Relaxed structures from a DFT study of Gd on Pb's site in PbZrO3 (Pbam)

They can include metastable forms and reference structures, such as a clean host or a free molecule. Learned potentials proposed many of the starting structures, and made any amorphous part.

A periodic cell (GdO48Pb15Zr16, charge +1), relaxed in r2SCAN with forces of up to 0.15 eV/Å left:
80
Lattice="-5.9157 0 8.2202 5.9157 0 8.2202 0 11.8259 0" pbc="T T T"
O 0.375 2.648 1.633
O -0.164 8.992 1.791
Zr 1.431 4.387 2.006
Zr -1.406 7.377 2.032
O -0.079 5.796 2.186
O -0.048 11.789 2.486
Pb -1.756 4.498 3.975
Pb 1.165 1.411 4.073
O -1.347 1.847 4.11
O 1.596 4.052 4.079
Pb 1.8 7.34 4.135
O -1.605 7.719 4.1
O 1.319 10.02 4.095
Pb -1.139 10.338 4.095
O -2.896 5.834 5.821
O 2.978 5.902 5.763
O -0.036 11.813 5.813
O 0.08 5.978 6.015
O 2.953 11.806 6.027
Zr 4.349 1.458 6.128
Zr 1.418 4.432 6.143
Zr -1.53 1.471 6.16
Zr -1.41 7.368 6.158
Zr -4.393 10.336 6.174
Zr 1.531 10.335 6.152
O -3.046 0.077 6.312
O 0.085 2.887 6.428
O 3.11 3.078 6.382
O -3.141 8.734 6.409
O 2.759 8.707 6.388
O -0.185 9.005 6.394
O -3.009 2.853 6.704
Gd -4.705 1.395 7.894
Pb 4.198 4.386 8.148
O -1.127 1.129 8.228
O 4.778 1.107 8.19
Pb 1.218 1.516 8.198
Pb -1.749 4.372 8.18
O 1.783 4.768 8.213
O -4.127 4.858 8.219
O 4.128 7.05 8.212
O -1.759 7.071 8.225
Pb -4.147 7.398 8.234
Pb 1.743 7.421 8.204
Pb -1.215 10.296 8.209
Pb 4.664 10.327 8.206
O 1.189 10.66 8.218
O -4.801 10.852 8.234
O -2.706 3.128 9.999
O -3.105 8.79 10.018
O 0.257 2.778 10.067
O 3.257 3.161 10.069
O 2.781 8.731 10.081
O -0.181 9.013 10.126
Zr 4.434 1.473 10.228
O -3.069 0.116 10.283
Zr -1.53 1.461 10.252
Zr 1.442 4.443 10.265
Zr -1.421 7.366 10.271
Zr -4.389 10.354 10.255
Zr 1.561 10.373 10.257
O 2.95 0.05 10.357
O -0.005 5.888 10.436
O -0.014 11.805 10.617
O -2.982 5.929 10.653
O 2.939 5.938 10.669
Pb 1.152 1.465 12.229
Pb -1.122 10.266 12.248
O -1.315 1.808 12.314
O 1.648 4.042 12.341
Pb -1.811 4.447 12.286
Pb 1.843 7.383 12.286
O -1.62 7.768 12.333
O 1.34 10.075 12.351
O 0.101 0.133 14.146
O 0.012 5.915 14.252
Zr 1.429 4.446 14.37
Zr -1.415 7.377 14.378
O -0.196 9.047 14.621
O 0.154 2.843 14.713

A periodic cell (GdO48Pb15Zr16, charge -1), relaxed in r2SCAN with forces of up to 0.11 eV/Å left:
80
Lattice="-5.9157 0 8.2202 5.9157 0 8.2202 0 11.8259 0" pbc="T T T"
O -0.072 3.003 1.532
O -0.105 8.988 1.746
Zr -1.399 7.409 2.05
O 0.153 0.188 2.308
O -0.038 5.854 2.286
Pb -1.397 4.639 4.033
Pb 1.186 1.389 4.147
O -1.319 1.822 4.107
O 1.522 4.041 4.073
Pb 1.703 7.263 4.139
O -1.663 7.743 4.105
O 1.369 10.081 4.104
Pb -1.21 10.341 4.338
O -2.899 5.808 5.715
O 0.051 0.038 5.839
O -0.015 5.911 5.789
O 2.831 6.055 5.936
O -2.722 11.589 6.017
O 3.035 11.791 6.005
Zr -1.577 1.507 6.167
Zr 4.37 1.51 6.15
Zr 1.473 4.419 6.172
Zr -1.437 7.349 6.193
Zr -4.398 10.372 6.173
Zr 1.572 10.362 6.165
O -3.21 8.627 6.346
O -0.233 9.031 6.28
O 0.055 2.881 6.416
O -3.229 2.649 6.531
O 3.001 2.997 6.486
O 2.855 8.819 6.495
Gd -4.834 1.51 8.124
O -1.258 1.108 8.226
O 4.693 1.065 8.203
Pb 1.193 1.562 8.226
Pb 4.368 4.315 8.226
O -4.083 4.808 8.237
O 1.594 4.791 8.216
O -1.724 7.032 8.221
O 4.173 7.103 8.239
Pb 1.826 7.388 8.151
Pb 4.612 10.277 8.208
Pb -1.24 10.402 8.242
O 1.177 10.628 8.219
O -4.598 10.958 8.225
Pb -4.238 7.335 8.256
Pb -1.501 4.498 8.542
O -3.509 2.303 9.781
O 0.15 2.813 9.976
O 3.024 3.016 9.982
O 2.81 8.748 10.029
O -3.083 8.814 9.954
Zr -1.643 1.553 10.242
Zr -4.355 4.277 10.22
O -0.213 9.06 10.17
Zr 4.381 1.476 10.272
Zr 1.511 4.438 10.287
O -0.171 5.792 10.329
Zr -1.487 7.455 10.304
Zr -4.381 10.383 10.269
Zr 1.555 10.353 10.277
O 2.976 11.819 10.386
O 0.019 0.043 10.599
O -3.109 6.075 10.643
O -2.74 11.612 10.569
O 2.948 5.904 10.653
Pb -1.602 4.417 11.976
Pb -1.259 10.421 12.121
Pb 1.182 1.44 12.201
O -1.306 1.821 12.323
O 1.344 4.062 12.343
Pb 1.832 7.394 12.426
O -1.624 7.777 12.356
O 1.411 10.095 12.351
O 0.245 0.275 14.172
Zr 1.462 4.414 14.379
O 0.165 6.063 14.413
Zr -1.391 7.376 14.367
O -0.162 9.06 14.72
O -0.026 3.016 14.906

A periodic cell (GdO48Pb15Zr16, atomic moments summing to 0.6 μB), relaxed in r2SCAN with forces of up to 0.25 eV/Å left:
80
Lattice="-5.9157 0 8.2202 5.9157 0 8.2202 0 11.8259 0" pbc="T T T"
O 0.369 2.665 1.72
O -0.103 8.963 1.826
Zr 1.429 4.412 2
Zr -1.392 7.385 2.027
O -0.093 5.792 2.192
O -0.081 11.758 2.461
Pb 1.106 1.46 3.999
Pb -1.775 4.487 3.965
O -1.37 1.812 4.115
O 1.603 4.042 4.086
O -1.632 7.713 4.099
O 1.344 10.045 4.097
Pb -1.131 10.296 4.128
Pb 1.786 7.331 4.192
O -2.878 5.808 5.819
O 2.98 5.884 5.788
O -0.012 11.815 5.849
O 0.094 5.978 6.005
Zr 4.398 1.451 6.141
Zr 1.424 4.412 6.148
O 3.036 11.755 6.073
Zr -1.526 1.448 6.169
Zr -1.416 7.348 6.17
Zr 1.553 10.362 6.157
O -0.195 9.005 6.334
O 0.056 2.905 6.414
O 3.094 3.033 6.417
O -3.127 8.726 6.437
O 2.75 8.688 6.378
O -2.963 11.812 6.419
O -3.03 2.803 6.707
Gd -4.648 1.3 7.952
Pb 4.202 4.37 8.135
Pb -1.244 10.326 8.127
O -1.08 1.135 8.233
O 4.805 1.094 8.211
Pb 1.238 1.49 8.213
Pb -1.744 4.384 8.161
O -4.122 4.827 8.223
O 1.762 4.763 8.222
O -1.721 7.039 8.223
O 4.137 7.054 8.206
Pb 1.763 7.42 8.194
Pb -4.186 7.468 8.208
Pb 4.7 10.294 8.239
O 1.184 10.632 8.208
O -4.822 10.771 8.228
O -3.331 0.446 9.883
O -3.093 8.804 9.907
O 2.807 8.736 10.038
O 0.244 2.769 10.074
O -2.634 3.224 10.078
O 3.247 3.155 10.063
Zr 4.415 1.444 10.221
Zr -1.565 1.455 10.231
O -0.165 8.998 10.209
O 2.87 0.111 10.266
Zr 1.429 4.435 10.269
Zr -1.442 7.37 10.266
Zr 1.534 10.346 10.271
Zr -4.319 10.42 10.264
O -0.043 5.859 10.45
O -0.033 11.803 10.606
O 2.921 5.945 10.671
O -3.004 5.96 10.679
Pb -1.397 10.31 12.095
Pb 1.157 1.393 12.184
Pb -1.81 4.44 12.227
O -1.358 1.745 12.307
O 1.651 4.027 12.345
Pb 1.853 7.408 12.289
O -1.682 7.784 12.328
O 1.679 10.159 12.332
O 0.228 0.227 14.201
O 0.025 5.916 14.229
Zr 1.48 10.328 14.339
Zr 1.411 4.418 14.381
Zr -1.399 7.375 14.358
O -0.111 8.948 14.717
O 0.101 2.898 14.765

A periodic cell (GdO48Pb15Zr16, charge +1), relaxed in r2SCAN with forces of up to 0.23 eV/Å left:
80
Lattice="-5.9157 0 8.2202 5.9157 0 8.2202 0 11.8259 0" pbc="T T T"
O -0.15 8.986 1.785
O 0.321 2.679 1.963
Zr 1.448 4.418 2.076
Zr -1.408 7.352 2.061
O -0.034 5.836 2.243
O -0.032 0 2.556
Gd 1.07 1.471 4.106
O -1.276 1.878 4.109
O 1.692 3.804 4.107
Pb -1.802 4.409 4.104
Pb 1.787 7.371 4.11
O -1.636 7.726 4.107
O 1.319 9.951 4.107
Pb -1.204 10.368 4.106
O -0.033 0 5.661
O 2.901 5.94 5.75
O 2.717 0.254 5.776
O -3.013 5.963 5.827
O -2.997 0.037 6.001
O -0.03 5.841 5.968
Zr 1.448 4.417 6.14
Zr 1.522 10.393 6.132
Zr -1.542 1.462 6.155
Zr 4.366 1.469 6.156
O 0.319 2.68 6.25
Zr -1.409 7.351 6.154
Zr -4.39 10.374 6.16
O -2.716 3.134 6.336
O 3.234 3.164 6.386
O -3.103 8.785 6.434
O 2.845 8.842 6.43
O -0.152 8.988 6.43
O -1.188 1.218 8.209
O 4.724 1.214 8.226
Pb -4.698 1.519 8.206
Pb 1.221 1.52 8.225
Pb -1.739 4.393 8.212
Pb 4.176 4.396 8.22
O -4.156 4.671 8.235
O 1.759 4.668 8.2
O -1.774 7.028 8.218
O 4.143 7.03 8.216
Pb -4.151 7.492 8.201
Pb 1.762 7.492 8.236
Pb -1.191 10.226 8.224
Pb 4.725 10.223 8.211
O -4.712 10.751 8.243
O 1.202 10.752 8.19
O -0.105 8.913 9.939
O -2.678 3.167 10.049
O -3.069 8.844 10.005
O 2.817 8.79 9.997
O 0.242 2.756 10.124
O 3.206 3.139 10.102
Zr -1.551 1.466 10.275
Zr 4.376 1.461 10.28
Zr 1.424 4.451 10.263
Zr -1.424 7.368 10.282
Zr -4.393 10.393 10.303
Zr 1.526 10.373 10.275
O 2.914 0.041 10.436
O -0.058 5.851 10.414
O 2.898 5.967 10.608
O -0.131 11.728 10.587
O -3.198 0.254 10.655
O -3.019 5.943 10.683
Pb 1.133 1.584 12.32
O -1.321 1.848 12.326
O 1.625 4.075 12.327
Pb -1.744 4.419 12.324
Pb 1.806 7.354 12.334
O -1.61 7.766 12.327
O 1.291 9.996 12.327
Pb -1.166 10.396 12.33
O -0.13 11.729 14.068
O -0.05 5.857 14.239
Zr 1.424 4.449 14.39
Zr -1.423 7.366 14.372
O 0.236 2.762 14.537
O -0.109 8.917 14.709

A periodic cell (GdO48Pb15Zr16, charge -1), relaxed in r2SCAN:
80
Lattice="-5.9157 0 8.2202 5.9157 0 8.2202 0 11.8259 0" pbc="T T T"
O 0.254 2.714 1.931
O -0.12 8.984 1.864
Zr -1.389 7.341 2.048
Zr 1.457 4.395 2.051
O -0.002 5.845 2.236
O -0.059 11.778 2.579
Pb -1.371 10.38 4.022
Gd 1.067 1.483 4.149
O -1.288 1.859 4.11
O 1.678 3.806 4.105
Pb 1.703 7.455 4.103
O -1.707 7.688 4.082
O 1.763 9.984 4.074
Pb -1.804 4.449 4.194
O -0.038 11.772 5.612
O 2.686 0.29 5.822
O -3.021 5.939 5.783
O 2.828 6.006 5.796
O -0.12 5.753 5.911
O -2.992 0.018 6.016
Zr 4.348 1.423 6.146
Zr 1.427 4.429 6.134
O 0.084 8.783 6.079
Zr -1.548 1.423 6.155
Zr -1.404 7.408 6.165
Zr 1.48 10.37 6.154
O 0.307 2.669 6.284
O -2.722 3.11 6.302
O 3.242 3.173 6.359
O -3.09 8.746 6.458
O 2.924 8.877 6.519
O -1.22 1.22 8.209
O 4.719 1.18 8.22
Pb -4.71 1.525 8.15
Pb -1.708 4.332 8.2
Pb 4.154 4.369 8.202
O -4.164 4.632 8.219
O 1.739 4.674 8.183
O -1.71 6.943 8.194
O 4.16 7.01 8.207
Pb -4.2 7.493 8.155
Pb 1.814 7.517 8.178
O 1.304 10.681 8.196
Pb 1.186 1.521 8.296
Pb 4.761 10.221 8.256
O -4.638 10.761 8.259
Pb -1.537 10.315 8.557
O -3.132 8.703 9.87
O 3.113 3.048 10.037
O -2.652 3.186 10.046
O 2.818 8.745 9.973
O 0.149 2.823 10.069
Zr -1.477 7.303 10.245
O -0.213 9.019 10.195
Zr -1.622 1.377 10.283
Zr 4.388 1.47 10.278
Zr 1.409 4.427 10.265
Zr 1.54 10.371 10.25
Zr -4.282 10.513 10.324
O -0.043 5.873 10.427
O 3.038 11.767 10.464
O 0.106 0.079 10.584
O 2.921 5.926 10.581
O -2.998 5.903 10.685
O -3.49 0.638 10.759
Pb -1.4 10.267 12.016
Pb 1.12 1.502 12.326
O -1.297 1.811 12.319
O 1.589 4.086 12.316
Pb -1.76 4.332 12.29
Pb 1.818 7.367 12.273
O -1.704 7.786 12.312
O 1.585 10.008 12.325
O -0.033 11.801 14.111
O -0.097 5.845 14.224
Zr -1.441 7.396 14.343
Zr 1.49 10.353 14.329
Zr 1.395 4.455 14.373
O 0.192 2.799 14.551
O -0.05 8.877 14.757

A periodic cell (GdO48Pb15Zr16, atomic moments summing to 0.6 μB), relaxed in r2SCAN:
80
Lattice="-5.9157 0 8.2202 5.9157 0 8.2202 0 11.8259 0" pbc="T T T"
O 0.322 2.671 1.946
Zr -1.396 7.392 2.044
O 0.011 8.842 2.012
Zr 1.437 4.427 2.074
O -0.101 5.773 2.267
O -0.038 11.81 2.586
Pb -1.797 4.435 4.04
Gd 1.097 1.471 4.088
O -1.275 1.877 4.107
O 1.693 3.811 4.102
Pb 1.748 7.443 4.101
O -1.681 7.696 4.115
O 1.476 9.982 4.125
Pb -1.198 10.347 4.144
O 2.583 0.446 5.6
O 2.905 5.933 5.745
O -0.046 11.807 5.667
O -3.009 5.953 5.839
O -2.968 0.013 5.967
O -0.019 5.85 5.966
Zr -1.543 1.467 6.147
Zr 1.455 4.42 6.138
Zr 1.603 10.461 6.124
Zr 4.324 1.429 6.153
Zr -1.395 7.359 6.153
Zr -4.384 10.374 6.177
O 0.295 2.699 6.262
O -2.76 3.101 6.365
O 3.25 3.178 6.381
O -3.112 8.776 6.428
O -0.126 8.992 6.387
O 2.805 8.771 6.472
Pb 4.49 10.339 8.003
O -1.191 1.207 8.206
O 4.728 1.241 8.23
Pb -4.698 1.538 8.187
Pb 1.204 1.554 8.234
Pb -1.751 4.38 8.211
Pb 4.197 4.376 8.219
O -4.174 4.678 8.238
O 1.761 4.655 8.196
O -1.774 7.034 8.21
O 4.167 6.994 8.216
Pb -4.128 7.51 8.23
Pb 1.75 7.495 8.242
Pb -1.17 10.233 8.207
O -4.702 10.732 8.223
O 1.21 10.762 8.184
O -0.088 8.904 9.933
O 2.831 8.79 9.969
O -3.019 8.882 9.952
O 0.232 2.767 10.089
O 3.212 3.144 10.121
O -2.67 3.183 10.051
Zr -1.564 1.45 10.279
Zr 4.375 1.454 10.284
Zr 1.413 4.455 10.262
Zr -1.43 7.374 10.281
Zr -4.421 10.375 10.275
Zr 1.524 10.369 10.281
O 2.915 0.039 10.417
O -0.087 5.836 10.398
O -3.216 0.278 10.608
O -3.072 5.996 10.637
O 2.882 5.964 10.625
O -0.12 11.734 10.573
Pb 1.123 1.563 12.349
O -1.297 1.866 12.317
O 1.596 4.094 12.326
Pb -1.749 4.367 12.341
O -1.643 7.771 12.315
O 1.322 10.008 12.316
Pb 1.813 7.349 12.359
Pb -1.152 10.313 12.369
O -0.043 11.821 14.015
O -0.045 5.875 14.23
Zr 1.417 4.443 14.386
Zr -1.445 7.353 14.375
O 0.198 2.786 14.545
O -0.196 9.004 14.56

A periodic cell (GdO96Pb31Zr32, charge +1), relaxed in r2SCAN with forces of up to 0.12 eV/Å left:
160
Lattice="0 11.8259 -8.2202 0 -11.8259 -8.2202 -11.8314 0 -8.2202" pbc="T T T"
Zr -10.306 -1.438 -22.573
O -9.101 0.246 -22.213
O -10.499 -1.897 -20.554
Gd -10.735 1.469 -20.555
O -10.122 3.796 -20.554
O -5.996 -0.052 -18.853
O -9.099 0.242 -18.892
O -11.829 5.855 -18.703
Zr -10.409 -7.383 -18.493
Zr -10.309 -1.439 -18.534
Zr -7.465 1.468 -18.513
Zr -10.37 4.416 -18.52
O -11.506 2.688 -18.401
O -5.69 2.786 -18.286
O -9.016 -3.009 -18.242
O -6.065 -2.859 -18.22
O -8.604 3.149 -18.242
Pb -10.588 -10.302 -16.458
Pb -7.637 -7.446 -16.469
Pb -10.066 -4.367 -16.469
O -10.632 -1.075 -16.47
O -7.13 1.151 -16.46
Pb -4.705 1.516 -16.457
O -10.071 4.722 -16.467
O -7.702 7.041 -16.451
O -10.07 -7.105 -16.421
O -7.7 -4.781 -16.435
Pb -7.103 -1.571 -16.434
O -4.725 -1.141 -16.44
Pb -10.59 1.526 -16.43
Pb -7.637 4.382 -16.419
Pb -10.066 7.459 -16.418
O -8.599 -8.674 -14.644
O -9.057 -3.088 -14.649
O -3.132 -3.091 -14.639
O -6.097 -2.837 -14.647
O -11.629 2.806 -14.596
O -5.704 2.804 -14.639
O -8.659 3.116 -14.599
O -2.72 3.115 -14.608
O -9.009 8.821 -14.648
O -11.504 -9.139 -14.487
Zr -7.465 -10.36 -14.374
Zr -10.369 -7.411 -14.368
Zr -4.482 -7.381 -14.39
Zr -7.342 -4.458 -14.377
Zr -10.289 -1.462 -14.395
Zr -4.37 -1.468 -14.384
Zr -7.447 1.464 -14.391
Zr -1.525 1.467 -14.38
Zr -10.408 4.444 -14.395
Zr -4.485 4.443 -14.381
Zr -7.327 7.375 -14.382
O -11.83 -5.974 -14.183
O -5.928 -5.936 -14.236
O -8.88 0.011 -14.231
O -2.94 -0.002 -14.212
O -5.918 5.897 -14.242
O -2.951 -5.909 -14.013
O -5.914 -0.006 -14.018
O -8.896 5.945 -14.042
O -2.963 5.933 -14.015
O -8.9 -5.917 -13.95
O -0.007 0.01 -13.867
Pb -4.769 -10.313 -12.334
O -7.214 -9.951 -12.334
O -4.27 -7.765 -12.333
Pb -7.654 -7.4 -12.335
Pb -1.783 -7.374 -12.333
Pb -4.105 -4.451 -12.332
Pb -10.037 -4.427 -12.333
O -7.541 -4.054 -12.333
O -1.621 -4.101 -12.333
O -10.502 -1.816 -12.333
O -4.595 -1.844 -12.333
Pb -7.073 -1.462 -12.335
Pb -1.208 -1.462 -12.333
Pb -10.679 1.483 -12.334
Pb -4.765 1.478 -12.334
O -7.226 1.842 -12.334
O -1.266 1.875 -12.334
O -10.19 4.098 -12.334
O -4.284 4.077 -12.334
Pb -7.72 4.421 -12.335
Pb -1.78 4.441 -12.334
Pb -10.038 7.363 -12.334
Pb -4.095 7.377 -12.33
O -7.533 7.737 -12.333
O -4.61 9.997 -12.333
Pb -7.067 10.361 -12.32
O -0.006 0.013 -10.801
O -8.899 -5.919 -10.718
O -2.951 -5.911 -10.654
O -2.962 5.931 -10.651
O -5.915 -0.005 -10.65
O -8.897 5.944 -10.627
O -2.939 -0.002 -10.455
O -5.928 -5.935 -10.429
O 0.001 -5.913 -10.428
O -8.881 0.011 -10.437
O -5.915 5.902 -10.426
Zr -1.534 -10.359 -10.275
Zr -4.482 -7.38 -10.276
Zr -7.342 -4.459 -10.289
Zr -1.411 -4.437 -10.277
Zr -10.289 -1.462 -10.271
Zr -4.37 -1.467 -10.282
Zr -7.448 1.464 -10.277
Zr -1.525 1.468 -10.287
Zr -4.485 4.443 -10.286
Zr -7.328 7.372 -10.282
Zr -1.394 7.357 -10.288
Zr -4.376 10.355 -10.281
O -11.631 2.807 -10.07
O -8.662 3.115 -10.066
O -2.724 3.113 -10.058
O -2.75 -8.721 -10.03
O -9.058 -3.089 -10.018
O -3.135 -3.092 -10.027
O -6.099 -2.836 -10.018
O -0.172 -2.794 -10.023
O -5.708 2.807 -10.03
O -3.115 8.749 -10.039
O -0.158 8.986 -10.002
O -1.141 -10.657 -8.201
Pb -1.743 -7.427 -8.242
O -4.119 -7.066 -8.222
O -1.755 -4.783 -8.217
Pb -4.162 -4.377 -8.203
Pb -7.103 -1.571 -8.23
Pb -1.21 -1.548 -8.197
O -10.634 -1.075 -8.197
O -4.724 -1.134 -8.227
O -7.131 1.156 -8.207
O -1.142 1.168 -8.246
Pb -4.706 1.515 -8.211
Pb -1.743 4.397 -8.207
O -4.119 4.762 -8.225
O -1.757 7.043 -8.229
Pb -4.157 7.446 -8.239
Pb -1.208 10.28 -8.247
O -6.054 -2.868 -6.46
O -3.109 -3.072 -6.411
O -0.154 -2.842 -6.444
O -5.687 2.783 -6.376
O -2.748 3.107 -6.417
O -0.168 9.03 -6.424
Zr -1.393 -4.47 -6.161
Zr -4.377 -1.471 -6.164
Zr -1.534 1.467 -6.171
Zr -1.409 7.39 -6.168
O -2.99 0.03 -6.043
O 0 5.911 -6.02
O -6 -0.06 -5.815
O -0.019 -0.022 -5.802
O -1.598 -4.073 -4.114
Pb -1.148 -1.463 -4.113
O -1.341 1.818 -4.113
O -0.018 -0.021 -2.425
O -2.99 0.029 -2.183

A periodic cell (GdO96Pb31Zr32, charge -1), relaxed in r2SCAN with forces of up to 0.12 eV/Å left:
160
Lattice="0 11.8259 -8.2202 0 -11.8259 -8.2202 -11.8314 0 -8.2202" pbc="T T T"
Zr -10.227 -1.318 -22.539
O -9.42 0.627 -22.064
O -10.267 -1.869 -20.561
O -10.151 3.821 -20.551
Gd -10.808 1.536 -20.533
O -5.88 0.044 -18.776
O -9.119 0.271 -18.809
Zr -10.407 -7.359 -18.493
Zr -10.297 -1.431 -18.537
Zr -7.458 1.437 -18.518
Zr -10.382 4.429 -18.511
O -11.524 2.686 -18.397
O -8.596 3.148 -18.276
O -8.96 -2.958 -18.163
O -5.978 -2.923 -18.158
O -5.735 2.844 -18.236
Pb -10.044 -4.344 -16.492
O -10.635 -1.052 -16.462
Pb -4.726 1.473 -16.52
Pb -7.617 4.345 -16.458
O -10.07 4.688 -16.464
O -7.662 7.004 -16.459
Pb -10.572 -10.253 -16.434
Pb -7.605 -7.49 -16.432
O -10.106 -7.148 -16.43
O -7.68 -4.78 -16.442
Pb -7.1 -1.587 -16.45
O -4.724 -1.123 -16.42
O -7.146 1.145 -16.45
Pb -10.57 1.518 -16.447
Pb -10.128 7.48 -16.4
O -8.611 -8.679 -14.679
O -9.054 -3.077 -14.692
O -3.078 -3.055 -14.678
O -5.725 2.832 -14.662
O -9.074 8.7 -14.693
O -6.094 -2.831 -14.601
O -11.649 2.827 -14.608
O -8.669 3.092 -14.596
O -2.739 3.132 -14.611
O -11.557 -9.113 -14.457
Zr -10.363 -7.409 -14.37
Zr -4.501 -7.371 -14.372
Zr -7.357 -4.461 -14.385
Zr -4.366 -1.461 -14.392
Zr -10.28 -1.446 -14.385
Zr -7.428 1.463 -14.38
Zr -1.539 1.489 -14.394
Zr -10.396 4.429 -14.391
Zr -4.477 4.423 -14.385
Zr -7.344 7.314 -14.417
Zr -7.562 -10.441 -14.34
O -5.928 -5.909 -14.214
O -8.85 -0.001 -14.226
O -2.953 0.019 -14.189
O -11.792 5.929 -14.241
O -5.88 5.926 -14.232
O -8.905 -5.919 -13.975
O -2.92 -5.926 -14.039
O -11.807 0.003 -14.008
O -5.897 0.007 -13.987
O -8.867 5.913 -14.034
O -2.958 5.943 -13.989
O -0.095 -0.04 -13.875
Pb -7.263 10.267 -12.66
O -4.482 -1.816 -12.353
Pb -10.05 7.394 -12.421
Pb -4.102 7.366 -12.377
Pb -4.772 -10.386 -12.328
O -7.182 -10.01 -12.335
O -4.281 -7.737 -12.327
Pb -7.645 -7.388 -12.29
Pb -1.815 -7.335 -12.311
Pb -10.03 -4.427 -12.301
Pb -4.128 -4.385 -12.294
O -7.616 -4.075 -12.35
O -1.619 -4.092 -12.337
O -10.466 -1.82 -12.333
Pb -7.046 -1.513 -12.313
Pb -1.351 -1.362 -12.335
Pb -4.723 1.414 -12.323
Pb -10.652 1.475 -12.268
O -7.219 1.869 -12.327
O -1.325 1.866 -12.326
O -10.172 4.093 -12.331
O -4.294 4.094 -12.327
Pb -7.721 4.372 -12.284
Pb -1.796 4.439 -12.301
O -7.618 7.771 -12.344
O -4.346 10.05 -12.319
O -0.04 -0.018 -10.805
O -8.906 -5.938 -10.734
O -5.891 0.007 -10.686
O -2.982 -5.871 -10.645
O -8.936 5.988 -10.604
O -2.986 5.971 -10.647
O -5.994 -5.984 -10.464
O -8.9 0.047 -10.477
O -2.943 -0.008 -10.505
O -0.028 5.845 -10.478
O -5.948 5.89 -10.454
O -0.062 -5.967 -10.432
Zr -1.533 -10.348 -10.269
Zr -4.504 -7.367 -10.276
Zr -7.336 -4.414 -10.268
Zr -1.399 -4.417 -10.293
O -5.947 -2.968 -10.307
Zr -10.281 -1.455 -10.282
Zr -7.428 1.449 -10.271
Zr -1.561 1.468 -10.261
Zr -4.501 4.444 -10.275
Zr -7.331 7.392 -10.294
Zr -1.406 7.384 -10.278
Zr -4.395 10.354 -10.31
Zr -4.428 -1.481 -10.22
O -11.602 2.791 -10.1
O -8.636 3.124 -10.093
O -2.722 3.139 -10.069
O -2.751 -8.706 -10.037
O -9.075 -3.116 -10.045
O -3.069 -3.059 -10.017
O -0.102 -2.835 -10.028
O -5.715 2.817 -9.992
O -3.053 8.792 -9.941
O -0.124 8.979 -9.947
Pb -1.74 -7.396 -8.252
Pb -4.15 7.48 -8.259
O -1.126 -10.623 -8.197
O -4.111 -7.019 -8.222
O -1.753 -4.795 -8.22
Pb -4.122 -4.352 -8.225
Pb -1.207 -1.531 -8.199
O -4.653 -1.225 -8.204
O -10.528 -1.04 -8.184
O -1.138 1.148 -8.245
O -7.173 1.16 -8.201
Pb -1.764 4.432 -8.168
O -4.13 4.769 -8.222
O -1.719 7.017 -8.221
Pb -1.179 10.281 -8.213
Pb -4.771 1.523 -8.083
Pb -7.443 -1.455 -7.847
O -3.114 -3.114 -6.424
O -0.163 -2.826 -6.441
O -5.777 2.869 -6.428
O -2.801 3.058 -6.418
O -0.089 9.002 -6.437
Zr -1.384 -4.467 -6.152
O -6.133 -2.781 -6.214
Zr -4.333 -1.461 -6.159
Zr -1.507 1.484 -6.161
Zr -1.387 7.41 -6.165
O -0.009 -5.977 -5.98
O -2.857 -0.051 -6.048
O -5.787 0.1 -5.849
O -1.601 -4.045 -4.106
Pb -1.196 -1.417 -4.142
O -1.341 1.801 -4.104
O -0.013 -0.029 -2.415
O -2.946 0.016 -2.112
